Computed values

According to DFT-HSE06, SbAsO₃ in R3m, no. 160 has a volume of 20.1 Å³/atom. In the lab, SbAsO3 (P21/c) shows a volume of 16.33 Å³/atom (diffraction).

According to DFT-r2SCAN, Ti₂SnC in P6̄m2, no. 187 has a formation energy of -0.77 eV/atom.

According to r²SCAN+rVV10, Zn₅Sb₂Br₄ in P321, no. 150 has a formation energy of -0.45 eV/atom.

According to DFT-r2SCAN, Sr₃SnN in Pm3̄m, no. 221 has a density of 4.58 g/cm³, an energy above competing phases of -30 meV/atom and a states at Fermi level of 0.77 per eV per atom.

At the r²SCAN+rVV10 level, Y₃Rh₇Si₂ in R3̄m, no. 166 shows a formation energy of -0.91 eV/atom.

At the r²SCAN+rVV10 level, BaCdSe₂ in P3m1, no. 156 shows a density-of-states mass of the electrons of 0.20 mₑ, an electron mass in the lightest direction of 0.18 mₑ, an electron mass in the heaviest direction of 0.29 mₑ, an electrons' distance to the next band at their edge of 2.73 eV, a density-of-states mass of the holes of 5.43 mₑ and a hole mass in the lightest direction of 1.62 mₑ.

According to DFT-r2SCAN, LaIrB in Cmce, no. 64 has a volume of 19.1 Å³/atom.

At the DFT-PBE level, ZrAsS in P4/nmm shows a net magnetic moment of 0.00 μB/atom.